Simulation summary

monoclinic MoO2 (space group P21/c); DFT-PBEsol; formation energy -2.02 eV/atom [expt.: formation enthalpy -590 kJ/mol (monoclinic, 298 K)]
ferberite (FeWO4) (space group P2/c); DFT-PBE; formation energy -1.77 eV/atom [expt.: formation enthalpy -1190 kJ/mol (298 K)]
F6FeSn (space group R-3); DFT-r2SCAN; formation energy -2.60 eV/atom
AlSc3 (space group P6_3/mmc); DFT-r2SCAN; volume 21.8 Å³/atom
CeNi6In3 (space group P6/mmm); DFT-PBE; magnetic moment 0.03 μB/atom
EuGe4In2Ir4 (space group I-42m); DFT-r2SCAN; formation energy -0.56 eV/atom
Mo2OBr4 (space group C2/m); r2SCAN+U+rVV10; magnetic moment 0.00 μB/atom
ordered Ga0.8Al0.2N (space group I-4); r2SCANh; calculated band gap 3.45 eV [expt.: Ga0.8Al0.2N (alloy, wurtzite, P63mc): band gap 3.88 eV (film, 295 K, optical transmission)]